{"compound": "SrAu2(SO4)4", "space_group": "Fddd, No. 70", "method": "HSE06", "calculated least direct gap [eV]": 3.68, "calculated band gap with spin-orbit coupling [eV]": 3.71, "density [g/cm³]": 3.81, "energy above competing phases [meV/atom]": -30}
{"compound": "CaAgAsO4", "space_group": "Pnma, No. 62", "method": "HSE06", "calculated least direct gap [eV]": 3.45}
{"compound": "Ba6Ga2O8(O2)", "space_group": "I4/m, No. 87", "method": "HSE06", "calculated least direct gap [eV]": 4.30}
{"compound": "zinc-blende InAs", "space_group": "F-43m, No. 216", "experimental value": "band gap 0.36 eV (sphalerite, at Γ), band gap 0.36 eV, density 5.66 g/cm³ (sphalerite)", "method": "HSE06+D3", "calculated least direct gap [eV]": 0.60, "calculated band gap with spin-orbit coupling [eV]": 0.47, "density [g/cm³]": 5.76, "energy above competing phases [meV/atom]": -219}
{"compound": "La2Zn2O5", "space_group": "Cc, No. 9", "method": "HSE06", "calculated least direct gap [eV]": 4.40, "calculated band gap with spin-orbit coupling [eV]": 4.38}
{"compound": "α-SrSiO3", "space_group": "C2/c, No. 15", "experimental value": "density 3.65 g/cm³ (monoclinic)", "method": "HSEsol", "calculated least direct gap [eV]": 6.48, "density [g/cm³]": 3.74, "energy above competing phases [meV/atom]": -59}
{"compound": "Ge2Ta2O7", "space_group": "Cmc21, No. 36", "method": "HSE06", "calculated least direct gap [eV]": 3.58, "calculated band gap with spin-orbit coupling [eV]": 3.05, "density [g/cm³]": 7.04, "energy above competing phases [meV/atom]": 157}
{"compound": "Na3ErV2O8", "space_group": "P21/c, No. 14", "method": "HSE06", "remark": "4f levels left out", "calculated least direct gap [eV]": 5.31, "calculated band gap with spin-orbit coupling [eV]": 5.26}